We ran r²SCAN on LiTa3O8 (space group C2/c) and found that its calculated minimum direct band gap is 3.99 eV.

Experiment gives MgZn3Te4 (alloy, F-43m) a band gap of 2.4 eV (UV-vis-NIR transmittance). When MgZn3Te4 (space group I-42m) is calculated with HSE, the calculated minimum direct band gap is 2.39 eV.

As measured, BiTaO4 (phase not stated) has a band gap of 2.7 eV. As measured, BiTaO4 (P-1) has a band gap of 3.06 eV (powder, UV-vis diffuse reflectance). When alpha-BiTaO4 is calculated with HSE, the calculated minimum direct band gap is 4.49 eV and the calculated energy gap including spin-orbit interaction is 4.18 eV.

We ran HSE on BaB2S4 (space group Cc) and found that its calculated minimum direct band gap is 3.69 eV and its calculated energy gap including spin-orbit interaction is 3.59 eV.

We ran HSE on Sc2TeO6 (space group P321) and found that its calculated minimum direct band gap is 5.07 eV and its calculated energy gap including spin-orbit interaction is 4.97 eV.

When CdIn2GeN4 (space group I-42m) is calculated with HSE, the calculated minimum direct band gap is 1.15 eV and the calculated energy gap including spin-orbit interaction is 1.16 eV.

In the lab, LaCuOSe (P4/nmm) shows a band gap of 2.82 eV. We ran r²SCAN on LaCuOSe (space group P4/nmm) and found that its calculated minimum direct band gap is 1.84 eV.

Measurements on ZnO (F-43m) find a band gap of 3.27 eV (zinc blende). We ran HSE on ZnO (space group F-43m) and found that its calculated minimum direct band gap is 2.41 eV.

We ran HSE on AlSiCN (space group P3m1) and found that its calculated minimum direct band gap is 5.36 eV.

We ran HSE on double perovskite Sr2YSbO6 and found that its calculated minimum direct band gap is 5.85 eV and its calculated energy gap including spin-orbit interaction is 5.78 eV.

Experimentally, PbTe0.5Se0.5 (alloy, Fm-3m) has a band gap of 0.3 eV (300 K, optical gap). We ran HSE on ordered PbTe0.5Se0.5 (space group R-3m) and found that its calculated minimum direct band gap is 0.94 eV and its calculated energy gap including spin-orbit interaction is 0.20 eV.

When ZnIn2GeN4 (space group I-42m) is calculated with HSE, the calculated minimum direct band gap is 1.54 eV and the calculated energy gap including spin-orbit interaction is 1.53 eV.

When InB3O6 (space group Ibam) is calculated with r²SCAN, the calculated minimum direct band gap is 3.49 eV.

When CaZn2P2 (space group P-3m1) is calculated with HSE, the calculated minimum direct band gap is 1.94 eV.

When double perovskite Ca3TeO6 is calculated with HSE, the calculated minimum direct band gap is 5.74 eV and the calculated energy gap including spin-orbit interaction is 5.46 eV.

When ZnC4O4·2H2O (space group C2/c) is calculated with r²SCAN+rVV10, the calculated minimum direct band gap is 4.05 eV.